Relaxed structures from a DFT study of Fe on Cd's site in CdS (P63mc)

They can include metastable forms and reference structures, such as a clean host or a free molecule. Learned potentials proposed many of the starting structures, and made any amorphous part.

A periodic cell (Cd23FeS24, net moment 4 μB), relaxed in HSE06:
48
Lattice="8.2872 0 -6.7361 -4.1436 7.1769 -6.7361 4.1436 7.1769 6.7361" pbc="T T T"
S 4.118 4.776 -7.573
S 2.05 8.382 -7.589
S 6.202 8.352 -7.592
Cd 6.217 5.945 -6.763
Cd 4.181 2.381 -6.732
Fe 8.279 2.393 -6.735
Cd -2.094 5.999 -6.725
Cd 2.05 5.982 -6.742
Cd 4.136 9.566 -6.737
Cd 8.276 9.554 -6.747
S 8.295 2.402 -4.335
S 4.141 2.392 -4.189
S -2.054 5.979 -4.179
S 2.062 5.977 -4.197
S 6.222 5.982 -4.219
S 0.011 9.575 -4.219
S 4.151 9.577 -4.199
S 8.304 9.565 -4.205
S 6.227 13.169 -4.218
Cd 6.246 1.217 -3.402
Cd 4.15 4.793 -3.38
Cd 8.292 4.769 -3.397
Cd -2.079 8.395 -3.402
Cd 2.076 8.374 -3.375
Cd 6.231 8.372 -3.379
Cd 4.155 11.979 -3.379
Cd 8.29 11.96 -3.379
Cd 2.063 1.209 -3.338
Cd 0.009 4.762 -3.331
S 8.291 4.785 -0.853
S 1.932 1.241 -0.791
S -0.001 4.657 -0.771
S 4.142 4.781 -0.837
S 2.058 8.341 -0.837
S 6.241 8.377 -0.839
S 10.479 8.426 -0.794
S 0 11.951 -0.839
S 4.115 11.968 -0.84
Cd 4.094 2.379 -0.028
Cd 2.053 5.945 0.007
Cd 6.214 5.981 -0.006
Cd 10.367 6 -0.028
Cd 4.14 9.558 -0.03
S 6.223 5.999 2.537
S 4.156 9.572 2.508
S 2.077 5.997 2.55
Cd 4.156 4.787 3.355
Cd 2.098 8.393 3.391

A periodic cell (Cd23FeS24, charge +2), relaxed in HSE06:
48
Lattice="8.2872 0 -6.7361 -4.1436 7.1769 -6.7361 4.1436 7.1769 6.7361" pbc="T T T"
S 4.113 4.786 -7.573
S 2.052 8.409 -7.61
S 6.205 8.359 -7.619
Cd 4.149 2.449 -6.662
Fe 8.281 2.401 -6.725
Cd -2.121 5.956 -6.659
Cd 2.047 6.011 -6.72
Cd 6.156 5.972 -6.75
Cd 8.289 9.541 -6.721
Cd 4.147 9.587 -6.717
Cd 6.256 13.14 -6.741
S 8.292 2.406 -4.574
S 2.046 5.988 -4.172
S 6.215 5.996 -4.236
S 0.013 9.588 -4.223
S 4.155 9.589 -4.19
S 8.319 9.559 -4.174
S 6.227 13.173 -4.226
S 4.131 2.407 -4.136
S -2.055 5.978 -4.133
Cd 2.023 1.232 -3.365
Cd 6.203 1.185 -3.406
Cd 0.02 4.736 -3.377
Cd 4.144 4.83 -3.378
Cd 8.275 4.839 -3.41
Cd -2.029 8.386 -3.415
Cd 2.086 8.384 -3.363
Cd 6.229 8.389 -3.367
Cd 0.041 11.965 -3.364
Cd 4.151 11.983 -3.36
Cd 8.272 11.954 -3.374
S 8.313 4.808 -0.878
S 4.155 4.812 -0.839
S 2.054 8.313 -0.824
S 6.286 8.386 -0.827
S 0.008 11.948 -0.829
S 4.102 12.02 -0.821
S 1.746 1.382 -0.684
S 0.009 4.424 -0.697
S 10.664 8.572 -0.697
Cd 4.151 9.573 -0.086
Cd 4.15 2.456 0.001
Cd 6.237 6 0.024
Cd 2.117 5.953 0.071
S 4.151 9.579 2.474
S 2.091 6.001 2.595
S 6.23 6.027 2.57
Cd 2.124 8.419 3.355

A periodic cell (Cd23FeS24, charge -2), relaxed in HSE06:
48
Lattice="8.2872 0 -6.7361 -4.1436 7.1769 -6.7361 4.1436 7.1769 6.7361" pbc="T T T"
Cd 6.137 8.439 -10.195
Cd 4.162 4.797 -10.109
S 4.139 4.765 -7.562
S 6.188 8.334 -7.633
S 2.018 8.367 -7.635
Fe 8.154 2.353 -6.878
Cd 6.29 5.912 -6.797
Cd 2.055 5.979 -6.759
Cd 4.111 9.524 -6.754
Cd 8.248 9.543 -6.756
Cd -2.112 6.094 -6.736
S 8.276 2.353 -4.579
S 4.121 2.386 -4.161
S -2.036 5.987 -4.183
S 2.075 5.977 -4.206
S 6.243 5.976 -4.243
S 0.003 9.586 -4.217
S 4.147 9.569 -4.207
S 8.309 9.568 -4.2
S 6.223 13.149 -4.214
Cd 6.293 1.237 -3.46
Cd 8.292 4.649 -3.462
Cd 4.171 4.801 -3.369
Cd 2.063 8.373 -3.37
Cd 6.232 8.362 -3.381
Cd 4.152 11.972 -3.355
Cd 0.02 4.77 -3.3
Cd 10.378 8.383 -3.295
Cd 2.045 1.224 -3.237
S 8.268 4.738 -0.894
S 0.039 4.542 -0.771
S 4.13 4.789 -0.824
S 2.039 8.328 -0.83
S 6.206 8.365 -0.838
S 10.419 8.396 -0.753
S 0.007 11.951 -0.819
S 4.089 11.981 -0.816
S 1.817 1.364 -0.703
Cd 4.062 2.371 -0.039
Cd 2.017 5.924 0.025
Cd 6.224 5.959 0.005
Cd 10.327 5.957 -0.036
Cd 8.284 9.543 0.03
Cd 4.109 9.563 -0.015
S 4.145 9.573 2.524
S 2.068 5.989 2.574
S 6.234 6.027 2.559
Cd 4.163 4.796 3.37

A periodic cell (Cd23FeS24, charge -2, net moment 4 μB), relaxed in HSE06:
48
Lattice="8.2872 0 -6.7361 -4.1436 7.1769 -6.7361 4.1436 7.1769 6.7361" pbc="T T T"
S 4.116 4.771 -7.577
S 6.18 8.34 -7.613
S 2.031 8.365 -7.61
Fe 8.243 2.357 -6.784
Cd 6.226 5.935 -6.785
Cd -2.113 6.014 -6.736
Cd 2.045 5.975 -6.75
Cd 4.111 9.546 -6.742
Cd 8.25 9.542 -6.748
S 8.274 2.381 -4.385
S 4.13 2.396 -4.184
S -2.054 5.984 -4.199
S 2.072 5.979 -4.206
S 6.231 5.987 -4.242
S -0.001 9.578 -4.22
S 4.145 9.57 -4.204
S 8.307 9.56 -4.202
S 6.224 13.157 -4.224
Cd 6.235 1.206 -3.415
Cd 8.279 4.732 -3.419
Cd 4.164 4.803 -3.376
Cd -2.105 8.403 -3.423
Cd 2.066 8.375 -3.369
Cd 6.226 8.371 -3.373
Cd 4.157 11.967 -3.362
Cd 8.295 11.963 -3.382
Cd 2.058 1.208 -3.332
Cd 0.015 4.774 -3.349
Cd 10.378 8.381 -3.33
S 8.272 4.765 -0.875
S 1.932 1.268 -0.79
S -0.007 4.615 -0.806
S 4.115 4.779 -0.836
S 2.031 8.325 -0.832
S 6.21 8.36 -0.834
S 10.426 8.42 -0.774
S -0.012 11.944 -0.835
S 4.096 11.963 -0.825
Cd 4.095 2.381 -0.027
Cd 2.019 5.928 0.019
Cd 6.206 5.96 -0.002
Cd 10.337 5.977 -0.033
Cd 4.108 9.549 -0.021
Cd 8.278 9.556 0.013
S 6.233 6 2.539
S 4.146 9.57 2.515
S 2.068 5.986 2.56
Cd 4.161 4.793 3.361

A periodic cell (Cd23FeS24, charge -1, net moment 3 μB), relaxed in HSE06:
48
Lattice="8.2872 0 -6.7361 -4.1436 7.1769 -6.7361 4.1436 7.1769 6.7361" pbc="T T T"
S 4.126 4.769 -7.581
S 2.044 8.374 -7.584
S 6.202 8.355 -7.59
Cd 6.215 5.949 -6.764
Cd 4.173 2.376 -6.734
Cd -2.092 5.996 -6.726
Cd 2.057 5.972 -6.741
Cd 4.131 9.557 -6.73
Cd 8.278 9.556 -6.746
S 8.289 2.401 -4.358
S 4.147 2.392 -4.189
S -2.05 5.986 -4.179
S 2.066 5.979 -4.195
S 6.227 5.983 -4.219
S 0.004 9.575 -4.212
S 4.151 9.577 -4.195
S 8.309 9.567 -4.2
S 6.226 13.171 -4.218
Cd 6.248 1.217 -3.392
Cd 4.154 4.795 -3.381
Cd 8.292 4.765 -3.394
Cd -2.09 8.4 -3.396
Cd 2.073 8.375 -3.376
Cd 6.231 8.374 -3.383
Cd 4.156 11.978 -3.378
Cd 8.291 11.967 -3.386
Cd 2.067 1.214 -3.341
Cd 0.011 4.766 -3.332
S 8.29 4.779 -0.853
S 1.932 1.244 -0.79
S -0.003 4.649 -0.771
S 4.136 4.78 -0.84
S 2.055 8.335 -0.837
S 6.238 8.369 -0.845
S 10.482 8.435 -0.787
S -0.005 11.952 -0.84
S 4.118 11.971 -0.841
Fe -0.001 2.391 -0.017
Cd 4.096 2.38 -0.019
Cd 2.052 5.946 0.013
Cd 6.21 5.976 -0.004
Cd 10.36 6 -0.026
Cd 4.137 9.558 -0.034
S 6.227 6.004 2.54
S 4.157 9.575 2.504
S 2.078 5.999 2.558
Cd 4.16 4.789 3.355
Cd 2.102 8.398 3.393

A periodic cell (Cd23FeS24, charge +3, net moment 1 μB), relaxed in HSE06:
48
Lattice="8.2872 0 -6.7361 -4.1436 7.1769 -6.7361 4.1436 7.1769 6.7361" pbc="T T T"
S 4.133 4.786 -7.57
S 6.232 8.334 -7.579
S 2.058 8.398 -7.586
Cd 6.227 5.928 -6.765
Cd 4.148 2.413 -6.705
Fe 8.242 2.389 -6.701
Cd -2.119 5.999 -6.675
Cd 2.07 6.01 -6.73
Cd 4.159 9.558 -6.73
S 8.289 2.387 -4.377
S 4.136 2.4 -4.171
S -2.066 5.997 -4.155
S 2.072 5.989 -4.189
S 6.241 5.966 -4.234
S 0.012 9.597 -4.203
S 4.151 9.581 -4.192
S 8.299 9.57 -4.192
S 6.214 13.17 -4.206
Cd 6.218 1.201 -3.39
Cd 0.016 4.763 -3.389
Cd 4.156 4.805 -3.378
Cd 8.302 4.788 -3.38
Cd -2.054 8.407 -3.38
Cd 2.076 8.381 -3.368
Cd 6.227 8.365 -3.384
Cd 4.141 11.977 -3.362
Cd 8.271 11.96 -3.369
Cd 2.034 1.252 -3.338
S 0.054 4.555 -0.787
S 4.182 4.813 -0.842
S 8.307 4.786 -0.845
S 2.059 8.341 -0.831
S 6.237 8.391 -0.842
S 10.489 8.481 -0.776
S -0.003 11.977 -0.824
S 4.104 12.028 -0.82
S 1.884 1.363 -0.742
Cd 4.137 9.59 -0.055
Cd 4.158 2.445 0.007
Cd 2.114 5.956 0.023
Cd 6.25 6.007 0.025
Cd 10.37 6.014 0
Cd 0.007 9.568 0.006
S 4.131 9.577 2.493
S 2.082 5.994 2.557
S 6.223 6.035 2.571
Cd 4.162 4.804 3.377
Cd 2.083 8.395 3.382

A periodic cell (Cd23FeS24, charge +2, net moment 4 μB), relaxed in HSE06:
48
Lattice="8.2872 0 -6.7361 -4.1436 7.1769 -6.7361 4.1436 7.1769 6.7361" pbc="T T T"
S 4.119 4.78 -7.581
S 6.205 8.35 -7.604
S 2.053 8.384 -7.602
Cd 6.191 5.956 -6.753
Cd 6.24 13.148 -6.758
Cd 4.156 2.413 -6.702
Fe 8.28 2.387 -6.732
Cd -2.103 5.976 -6.704
Cd 2.054 5.99 -6.731
Cd 8.284 9.544 -6.734
Cd 4.138 9.568 -6.732
S 8.291 2.393 -4.413
S 4.135 2.391 -4.173
S -2.056 5.975 -4.173
S 2.054 5.98 -4.193
S 6.215 5.983 -4.227
S 0.008 9.571 -4.224
S 4.151 9.576 -4.202
S 8.309 9.558 -4.193
S 6.225 13.161 -4.23
Cd 6.215 1.187 -3.396
Cd 0.009 4.75 -3.357
Cd 4.139 4.8 -3.378
Cd 8.28 4.792 -3.401
Cd -2.056 8.38 -3.398
Cd 2.075 8.374 -3.369
Cd 6.223 8.373 -3.372
Cd 0.018 11.954 -3.38
Cd 4.149 11.972 -3.376
Cd 8.28 11.952 -3.38
S 8.302 4.785 -0.868
S 1.885 1.288 -0.761
S -0.002 4.578 -0.757
S 4.146 4.79 -0.843
S 2.055 8.33 -0.835
S 6.254 8.379 -0.838
S 10.532 8.479 -0.762
S 0.006 11.94 -0.844
S 4.112 11.991 -0.838
Cd 4.144 9.567 -0.058
Cd 4.127 2.408 -0.017
Cd 2.084 5.951 0.032
Cd 6.226 5.983 -0.002
S 6.224 6.002 2.54
S 4.151 9.577 2.485
S 2.079 5.995 2.564
Cd 2.11 8.395 3.365
Cd 6.184 8.386 3.371

A periodic cell (Cd23FeS24, charge -2, net moment 4 μB), relaxed in HSE06:
48
Lattice="8.2872 0 -6.7361 -4.1436 7.1769 -6.7361 4.1436 7.1769 6.7361" pbc="T T T"
Cd 4.156 4.796 -10.117
S 4.119 4.766 -7.577
S 6.196 8.35 -7.595
S 2.037 8.374 -7.588
Cd 6.211 5.946 -6.764
Cd 4.175 2.371 -6.733
Cd -2.097 5.993 -6.726
Cd 2.049 5.973 -6.742
Cd 4.125 9.554 -6.728
Cd 8.269 9.552 -6.744
S 8.292 2.405 -4.371
S 4.148 2.395 -4.189
S -2.042 5.989 -4.18
S 2.069 5.981 -4.196
S 6.23 5.989 -4.22
S 0.01 9.58 -4.214
S 4.156 9.579 -4.194
S 8.314 9.572 -4.198
S 6.232 13.172 -4.218
Cd 6.254 1.222 -3.394
Cd 4.158 4.8 -3.379
Cd 8.296 4.765 -3.395
Cd -2.09 8.409 -3.4
Cd 2.077 8.378 -3.374
Cd 6.236 8.379 -3.378
Cd 4.163 11.98 -3.375
Cd 2.07 1.217 -3.34
Cd 0.016 4.766 -3.33
S 8.289 4.775 -0.856
S 1.921 1.24 -0.792
S -0.01 4.639 -0.77
S 4.131 4.778 -0.838
S 2.046 8.329 -0.837
S 6.238 8.366 -0.842
S 10.489 8.435 -0.786
S -0.01 11.947 -0.838
S 4.111 11.966 -0.841
Fe -0.001 2.39 -0.02
Cd 4.088 2.376 -0.021
Cd 2.043 5.941 0.017
Cd 6.208 5.97 -0.004
Cd 10.356 6.001 -0.025
Cd 4.132 9.55 -0.039
S 6.234 6.006 2.54
S 4.163 9.577 2.496
S 2.082 6.005 2.561
Cd 4.165 4.793 3.358
Cd 2.108 8.404 3.397

A periodic cell (Cd23FeS24, charge +3, net moment 3 μB), relaxed in HSE06:
48
Lattice="8.2872 0 -6.7361 -4.1436 7.1769 -6.7361 4.1436 7.1769 6.7361" pbc="T T T"
Cd 4.14 4.787 -10.106
S 4.127 4.795 -7.569
S 2.055 8.398 -7.594
S 6.209 8.363 -7.594
Cd 4.168 2.429 -6.696
Fe 8.283 2.401 -6.716
Cd -2.099 5.993 -6.696
Cd 2.063 6.005 -6.725
Cd 6.2 5.971 -6.748
Cd 4.142 9.581 -6.73
Cd 8.287 9.553 -6.725
Cd 6.247 13.16 -6.747
S 8.291 2.406 -4.411
S 4.136 2.403 -4.164
S -2.057 5.986 -4.164
S 2.055 5.991 -4.181
S 6.212 5.998 -4.216
S 0.007 9.585 -4.216
S 4.149 9.585 -4.193
S 8.309 9.569 -4.181
S 6.226 13.17 -4.216
Cd 2.044 1.223 -3.355
Cd 6.214 1.197 -3.391
Cd 0.008 4.763 -3.352
Cd 4.141 4.812 -3.371
Cd 8.28 4.812 -3.398
Cd -2.053 8.388 -3.391
Cd 2.074 8.385 -3.363
Cd 6.223 8.387 -3.363
Cd 0.019 11.965 -3.367
Cd 4.153 11.98 -3.366
S 8.31 4.801 -0.862
S 1.886 1.303 -0.751
S 4.153 4.804 -0.832
S 2.062 8.338 -0.822
S 6.263 8.391 -0.823
S 10.545 8.492 -0.75
S 0.011 11.951 -0.831
S 4.117 12.005 -0.826
S 0.004 4.584 -0.749
Cd 4.128 2.419 -0.013
Cd 2.086 5.958 0.042
Cd 6.235 5.992 0.007
Cd 4.15 9.579 -0.049
S 4.151 9.586 2.495
S 2.084 6.007 2.577
S 6.226 6.013 2.554
Cd 2.109 8.408 3.374

A periodic cell (Cd23FeS24, charge +1, net moment 5 μB), relaxed in DD-RSH-CAM with forces of up to 0.11 eV/Å left:
48
Lattice="8.2872 0 -6.7361 -4.1436 7.1769 -6.7361 4.1436 7.1769 6.7361" pbc="T T T"
S 4.118 4.779 -7.581
S 2.053 8.383 -7.598
S 6.2 8.352 -7.6
Cd 6.177 5.963 -6.751
Cd 6.234 13.144 -6.76
Cd 4.144 2.412 -6.71
Fe 8.282 2.389 -6.735
Cd 2.05 5.986 -6.734
Cd 8.279 9.545 -6.738
Cd 4.136 9.569 -6.727
S 8.295 2.397 -4.393
S 4.138 2.395 -4.174
S -2.059 5.975 -4.17
S 2.057 5.984 -4.192
S 6.214 5.985 -4.222
S 0.012 9.573 -4.22
S 4.15 9.576 -4.198
S 8.307 9.558 -4.194
S 6.226 13.165 -4.228
Cd 6.213 1.188 -3.396
Cd 0.012 4.757 -3.371
Cd 4.14 4.804 -3.381
Cd 8.28 4.805 -3.398
Cd -2.045 8.377 -3.397
Cd 2.083 8.377 -3.368
Cd 6.225 8.377 -3.378
Cd 0.027 11.958 -3.381
Cd 4.157 11.973 -3.379
Cd 8.28 11.953 -3.384
S 8.296 4.786 -0.866
S 1.904 1.271 -0.765
S -0.005 4.601 -0.764
S 4.143 4.788 -0.842
S 2.054 8.329 -0.829
S 6.251 8.371 -0.838
S 10.51 8.466 -0.77
S 0.002 11.942 -0.842
S 4.115 11.985 -0.839
Cd 4.144 9.562 -0.054
Cd 4.131 2.408 -0.013
Cd 2.084 5.954 0.034
Cd 6.219 5.98 -0.002
Cd 2.043 13.134 0.032
S 6.229 6 2.543
S 4.155 9.574 2.492
S 2.082 5.992 2.568
Cd 2.106 8.397 3.351
Cd 6.195 8.383 3.362

A periodic cell (Cd23FeS24, net moment 4 μB), relaxed in DD-RSH-CAM:
48
Lattice="8.2872 0 -6.7361 -4.1436 7.1769 -6.7361 4.1436 7.1769 6.7361" pbc="T T T"
S 4.116 4.777 -7.573
S 2.055 8.38 -7.587
S 6.201 8.357 -7.588
Cd 6.209 5.953 -6.761
Cd 4.171 2.383 -6.731
Fe 8.281 2.392 -6.735
Cd -2.09 5.987 -6.724
Cd 2.05 5.982 -6.742
Cd 4.136 9.566 -6.735
Cd 8.277 9.554 -6.746
S 8.298 2.403 -4.303
S 4.141 2.393 -4.188
S -2.056 5.978 -4.179
S 2.065 5.979 -4.198
S 6.221 5.984 -4.217
S 0.013 9.576 -4.218
S 4.151 9.577 -4.198
S 8.301 9.566 -4.206
S 6.226 13.166 -4.218
Cd 6.243 1.212 -3.398
Cd 4.15 4.794 -3.38
Cd 8.292 4.776 -3.391
Cd -2.072 8.392 -3.396
Cd 2.077 8.374 -3.376
Cd 6.23 8.373 -3.38
Cd 4.155 11.977 -3.38
Cd 8.289 11.96 -3.379
Cd 2.064 1.207 -3.344
Cd 0.01 4.766 -3.339
S 1.96 1.223 -0.797
S -0.005 4.686 -0.782
S 4.143 4.782 -0.837
S 8.288 4.784 -0.849
S 2.058 8.344 -0.838
S 6.237 8.376 -0.841
S 10.451 8.414 -0.807
S -0.001 11.948 -0.839
S 4.119 11.966 -0.841
Cd 4.104 2.381 -0.027
Cd 2.057 5.95 0.007
Cd 6.214 5.982 -0.006
Cd 10.365 5.994 -0.027
Cd 4.139 9.558 -0.031
S 2.079 5.995 2.549
S 6.224 5.997 2.536
S 4.156 9.572 2.507
Cd 4.157 4.787 3.355
Cd 2.095 8.392 3.382

A periodic cell (Cd23FeS24, charge -1, net moment 3 μB), relaxed in DD-RSH-CAM:
48
Lattice="8.2872 0 -6.7361 -4.1436 7.1769 -6.7361 4.1436 7.1769 6.7361" pbc="T T T"
S 4.124 4.77 -7.582
S 2.047 8.372 -7.582
S 6.2 8.359 -7.588
Cd 6.205 5.957 -6.76
Cd 4.161 2.381 -6.733
Cd 2.057 5.97 -6.74
Cd 4.13 9.557 -6.724
Cd 8.279 9.555 -6.746
S 8.291 2.402 -4.319
S 4.147 2.394 -4.189
S -2.051 5.986 -4.177
S 2.068 5.981 -4.196
S 6.224 5.985 -4.217
S 0.008 9.576 -4.213
S 4.151 9.577 -4.193
S 8.305 9.568 -4.202
S 6.226 13.17 -4.217
Cd 2.068 1.211 -3.353
Cd 6.24 1.211 -3.387
Cd 4.154 4.797 -3.382
Cd 8.292 4.778 -3.387
Cd -2.078 8.397 -3.39
Cd 2.075 8.376 -3.377
Cd 6.23 8.376 -3.383
Cd 4.156 11.977 -3.379
Cd 8.29 11.966 -3.387
Cd 0.013 4.769 -3.345
S 1.961 1.225 -0.799
S -0.007 4.68 -0.783
S 4.139 4.782 -0.842
S 8.286 4.776 -0.848
S 2.056 8.339 -0.839
S 6.235 8.368 -0.846
S 10.453 8.418 -0.8
S -0.005 11.947 -0.841
S 4.12 11.97 -0.843
Fe -0.003 2.39 -0.012
Cd 4.108 2.386 -0.017
Cd 2.06 5.955 0.013
Cd 6.21 5.976 -0.004
Cd 10.358 5.986 -0.024
Cd 4.137 9.559 -0.036
Cd 2.053 13.158 0.012
S 6.229 6.001 2.538
S 4.158 9.576 2.501
S 2.08 5.997 2.556
Cd 4.161 4.789 3.355
Cd 2.099 8.397 3.378

A periodic cell (Cd23FeS24, charge +2), relaxed in DD-RSH-CAM:
48
Lattice="8.2872 0 -6.7361 -4.1436 7.1769 -6.7361 4.1436 7.1769 6.7361" pbc="T T T"
S 4.113 4.787 -7.574
S 2.052 8.409 -7.61
S 6.205 8.36 -7.62
Fe 8.283 2.401 -6.724
Cd 4.146 2.452 -6.659
Cd -2.122 5.952 -6.656
Cd 2.048 6.011 -6.72
Cd 6.152 5.975 -6.75
Cd 8.288 9.541 -6.721
Cd 4.147 9.586 -6.715
Cd 6.256 13.136 -6.74
S 8.292 2.408 -4.571
S 2.045 5.989 -4.172
S 6.216 5.997 -4.237
S 0.013 9.587 -4.223
S 4.155 9.589 -4.188
S 8.318 9.558 -4.174
S 6.227 13.173 -4.226
S 4.131 2.407 -4.134
S -2.056 5.978 -4.131
Cd 2.023 1.231 -3.37
Cd 6.2 1.184 -3.406
Cd 0.019 4.735 -3.38
Cd 4.144 4.832 -3.378
Cd 8.274 4.842 -3.409
Cd -2.026 8.385 -3.415
Cd 2.086 8.384 -3.363
Cd 6.228 8.389 -3.366
Cd 0.042 11.964 -3.365
Cd 4.152 11.982 -3.36
Cd 8.271 11.953 -3.376
S 8.313 4.807 -0.878
S 4.156 4.812 -0.84
S 2.052 8.311 -0.823
S 6.288 8.387 -0.826
S 0.008 11.947 -0.829
S 4.102 12.022 -0.82
S 1.748 1.377 -0.686
S 0.007 4.428 -0.694
S 10.665 8.571 -0.696
Cd 4.151 9.573 -0.089
Cd 4.152 2.458 0
Cd 6.238 6 0.024
Cd 2.12 5.954 0.074
S 4.152 9.579 2.47
S 2.091 6.001 2.599
S 6.232 6.026 2.57
Cd 2.124 8.419 3.35

A periodic cell (Cd23FeS24, charge -2), relaxed in DD-RSH-CAM:
48
Lattice="8.2872 0 -6.7361 -4.1436 7.1769 -6.7361 4.1436 7.1769 6.7361" pbc="T T T"
Cd 4.156 4.792 -10.108
S 4.118 4.765 -7.563
S 6.175 8.349 -7.629
S 2.032 8.366 -7.636
Fe 8.193 2.354 -6.851
Cd 2.048 5.983 -6.751
Cd 6.217 5.954 -6.78
Cd 8.245 9.539 -6.755
Cd -2.103 6.005 -6.709
Cd 4.107 9.531 -6.738
S 8.3 2.389 -4.476
S 4.129 2.393 -4.165
S -2.04 5.984 -4.171
S 2.074 5.978 -4.204
S 6.236 5.984 -4.236
S 0.013 9.586 -4.225
S 4.147 9.575 -4.2
S 8.301 9.571 -4.211
S 6.23 13.16 -4.228
Cd 6.274 1.226 -3.452
Cd 8.288 4.716 -3.441
Cd 4.164 4.805 -3.369
Cd -2.107 8.424 -3.443
Cd 2.069 8.374 -3.365
Cd 6.229 8.371 -3.375
Cd 0.029 11.972 -3.371
Cd 4.158 11.975 -3.361
Cd 2.054 1.214 -3.289
Cd 0.023 4.773 -3.323
Cd 10.365 8.383 -3.348
S 8.265 4.743 -0.891
S -0.022 4.628 -0.773
S 4.124 4.777 -0.826
S 2.033 8.322 -0.824
S 6.202 8.361 -0.833
S 10.385 8.391 -0.799
S -0.002 11.942 -0.825
S 4.1 11.966 -0.821
S 1.9 1.251 -0.739
Cd 4.095 2.372 -0.033
Cd 2.034 5.929 0.026
Cd 10.329 5.946 -0.037
Cd 6.216 5.96 0
Cd 4.107 9.555 -0.018
Cd 8.26 9.555 0.033
S 6.239 6.018 2.544
S 4.148 9.572 2.526
S 2.077 5.981 2.56

A periodic cell (Cd23FeS24, charge -2, net moment 4 μB), relaxed in DD-RSH-CAM:
48
Lattice="8.2872 0 -6.7361 -4.1436 7.1769 -6.7361 4.1436 7.1769 6.7361" pbc="T T T"
Cd 4.15 4.786 -10.111
S 4.113 4.762 -7.572
S 6.177 8.349 -7.622
S 2.029 8.365 -7.61
Fe 8.235 2.36 -6.791
Cd 6.209 5.951 -6.779
Cd 8.248 9.539 -6.753
Cd -2.109 5.995 -6.72
Cd 2.044 5.977 -6.749
Cd 4.107 9.538 -6.734
S 8.268 2.387 -4.358
S 4.139 2.404 -4.182
S -2.053 5.981 -4.181
S 2.078 5.991 -4.207
S 6.223 5.995 -4.234
S 0.017 9.577 -4.22
S 4.149 9.576 -4.201
S 8.295 9.569 -4.209
S 6.227 13.15 -4.231
Cd 6.238 1.2 -3.418
Cd 8.28 4.75 -3.426
Cd 0.023 4.779 -3.355
Cd 4.16 4.81 -3.374
Cd -2.094 8.408 -3.432
Cd 2.077 8.378 -3.363
Cd 6.224 8.377 -3.373
Cd 0.029 11.967 -3.375
Cd 4.161 11.971 -3.363
Cd 2.068 1.205 -3.342
Cd 10.362 8.385 -3.344
S 8.264 4.748 -0.882
S 1.951 1.238 -0.81
S -0.014 4.651 -0.815
S 4.125 4.78 -0.836
S 2.035 8.322 -0.827
S 6.194 8.357 -0.838
S 10.395 8.401 -0.786
S -0.014 11.939 -0.836
S 4.1 11.963 -0.828
Cd 4.098 2.379 -0.028
Cd 2.034 5.928 0.02
Cd 6.211 5.961 -0.002
Cd 10.329 5.956 -0.038
Cd 4.107 9.553 -0.013
Cd 8.257 9.553 0.019
S 6.239 5.997 2.538
S 4.144 9.567 2.528
S 2.083 5.987 2.56

A periodic cell (Cd23FeS24, charge +3, net moment 1 μB), relaxed in DD-RSH-CAM:
48
Lattice="8.2872 0 -6.7361 -4.1436 7.1769 -6.7361 4.1436 7.1769 6.7361" pbc="T T T"
Cd 4.138 4.79 -10.105
S 4.139 4.792 -7.568
S 2.059 8.393 -7.569
S 6.222 8.361 -7.579
Cd 6.253 5.954 -6.764
Cd 4.163 2.405 -6.723
Fe 8.269 2.397 -6.709
Cd -2.087 6.042 -6.724
Cd 2.076 5.998 -6.732
Cd 4.159 9.571 -6.734
S 8.285 2.395 -4.299
S 4.135 2.402 -4.183
S -2.059 5.994 -4.181
S 2.071 5.986 -4.19
S 6.235 5.989 -4.217
S 0.005 9.589 -4.201
S 4.157 9.585 -4.195
S 8.311 9.575 -4.192
S 6.223 13.177 -4.205
Cd 6.216 1.212 -3.372
Cd 4.155 4.802 -3.374
Cd 8.29 4.773 -3.385
Cd -2.082 8.399 -3.386
Cd 2.07 8.38 -3.375
Cd 6.223 8.369 -3.378
Cd 4.14 11.977 -3.367
Cd 2.047 1.224 -3.328
Cd 0.002 4.772 -3.348
Cd 10.378 8.388 -3.333
S 1.965 1.275 -0.779
S 0.015 4.663 -0.796
S 4.155 4.804 -0.834
S 8.302 4.792 -0.841
S 2.066 8.353 -0.833
S 6.231 8.387 -0.839
S 10.442 8.435 -0.775
S 0.004 11.969 -0.825
S 4.12 11.999 -0.826
Cd 4.124 2.413 -0.008
Cd 2.07 5.962 0.014
Cd 6.241 6 0.011
Cd 10.371 6.012 -0.01
Cd 0.009 9.574 0
Cd 4.145 9.588 -0.032
S 6.226 6.019 2.547
S 4.142 9.581 2.513
S 2.081 6.002 2.557
Cd 4.155 4.801 3.371

A periodic cell (Cd23FeS24, charge +2, net moment 4 μB), relaxed in DD-RSH-CAM with forces of up to 0.14 eV/Å left:
48
Lattice="8.2872 0 -6.7361 -4.1436 7.1769 -6.7361 4.1436 7.1769 6.7361" pbc="T T T"
S 4.116 4.782 -7.581
S 2.056 8.382 -7.601
S 6.204 8.35 -7.603
Cd 6.188 5.958 -6.753
Cd 6.237 13.144 -6.759
Cd 4.151 2.413 -6.701
Fe 8.28 2.386 -6.734
Cd 2.054 5.992 -6.732
Cd 8.284 9.543 -6.735
Cd 4.137 9.568 -6.732
S 8.29 2.393 -4.388
S 4.134 2.392 -4.172
S -2.056 5.973 -4.172
S 2.055 5.982 -4.195
S 6.213 5.985 -4.226
S 0.011 9.571 -4.223
S 4.152 9.576 -4.201
S 8.308 9.558 -4.194
S 6.224 13.158 -4.23
Cd 6.211 1.186 -3.395
Cd 0.01 4.75 -3.36
Cd 4.137 4.799 -3.376
Cd 8.279 4.796 -3.398
Cd -2.053 8.379 -3.398
Cd 2.074 8.374 -3.369
Cd 6.221 8.373 -3.37
Cd 0.017 11.954 -3.381
Cd 4.149 11.971 -3.376
Cd 8.279 11.951 -3.379
S 8.302 4.782 -0.867
S 1.908 1.276 -0.769
S 0 4.604 -0.763
S 4.151 4.792 -0.842
S 2.054 8.332 -0.835
S 6.252 8.38 -0.838
S 10.508 8.466 -0.769
S 0.007 11.937 -0.843
S 4.112 11.991 -0.838
Cd 4.144 9.567 -0.061
Cd 4.133 2.41 -0.018
Cd 2.09 5.955 0.033
Cd 6.228 5.984 -0.003
Cd 2.042 13.149 0.033
S 6.225 6.001 2.54
S 4.151 9.578 2.48
S 2.079 5.996 2.566
Cd 2.109 8.395 3.363
Cd 6.184 8.387 3.365
